- cubic NpNi in Fd-3m: r2SCAN meta-GGA average Bader charge of Np 0.48 e, average Bader charge of Ni -0.48 e
- triclinic C3H14FGe2InN2O7 in P-1: r2SCAN+rVV10 cell volume per atom 9.2 Å3/atom; vs observed: volume 9.74 Å³/atom (293 K, diffraction)
- triclinic NaTlP2O7 in P-1: r2SCAN meta-GGA computed minimum direct band gap 2.52 eV, computed band gap including spin-orbit coupling 2.42 eV
- triclinic CsNiOs2O8 in P-1: HSE06 hybrid DFT computed bandgap energy 0.00 eV
- orthorhombic BaTe3 (barium tritelluride) in Pmma: r2SCAN+rVV10 Bader volume averaged over Ba sites 28.8 Å^3, Bader volume averaged over Te sites 39.3 Å^3
- orthorhombic K2PtAs2 in Cmcm: r2SCAN+rVV10 electron effective mass m_n* (density of states) 3.4 m0, conduction-band effective DOS at room temperature 1.6e+20 cm⁻³, energy separation between the two lowest conduction bands 0.00 eV, hole eff. mass 0.48 m0, m*_DOS,h 3.2 m0, valence-band effective DOS at room temperature 1.5e+20 cm⁻³
- hexagonal Cs2ReH9 in P-62m: HSE06 hybrid DFT computed minimum direct band gap 6.02 eV, computed band gap including spin-orbit coupling 5.78 eV, computed direct band gap with SOC 5.86 eV
- LaPt3Sn in P4mm: r2SCAN meta-GGA density of states at the Fermi level with spin-orbit coupling 0.38 per eV per atom
- trigonal La3Sb2Te in P-3m1: r2SCAN+rVV10 real part of the dielectric constant at a wavelength of 633 nm 10, imaginary part of the dielectric function at 633 nm 6.9
- monoclinic LaPt3Si2 in C2/m: r2SCAN meta-GGA average Bader charge of La 1.66 e, average Bader charge of Pt -1.17 e, average Bader charge of Si 0.92 e
- Ca2PtZn3 in P63/mmc: r2SCAN meta-GGA C11 105 GPa, C12 47.2 GPa, C13 55.1 GPa, C33 141 GPa, C44 41.7 GPa
- orthorhombic La2Rh4Ga3 in Cmce: r2SCAN meta-GGA Bader volume averaged over La sites 20.2 Å^3, Bader volume averaged over Rh sites 19.8 Å^3, Bader volume averaged over Ga sites 14.6 Å^3